BEEF-vdW run on Mg2Al2FeS6 (C2/m) (remark: doubtful: the cell isn't fully relaxed) finished: V/N = 17.9 Å³/atom
EAM (force field) run on Co2AgNi5 (P2), biaxially strained by -0.75% in the (001) plane finished: V/N = 11.8 Å³/atom
SevenNet-0 (machine-learned potential) run on Y2ScRu9 (R-3m) finished: V/N = 17.0 Å³/atom
SevenNet-0 (machine-learned potential) run on UNi4In (F-43m), [110] axis strained uniaxially by +1.5% finished: V/N = 14.4 Å³/atom
rigid-ion Morse (force field) run on anticotunnite lithium oxide, [001] axis strained uniaxially by -1.5% finished: V/N = 7.7 Å³/atom [experiment: unstrained Li2O (Fm-3m): volume = 8.26 Å³/atom (diffraction)]
rev-vdW-DF2 run on SnBr2 (Pnma), +3% uniaxial strain along [001] finished: V/N = 31.2 Å³/atom
PET-MAD-S 1.6 (machine-learned potential) run on ZrAgF6 (Fm-3m) finished: V/N = 18.6 Å³/atom
rev-vdW-DF2 run on Hf3TaSe8 (P-3m1) finished: V/N = 24.1 Å³/atom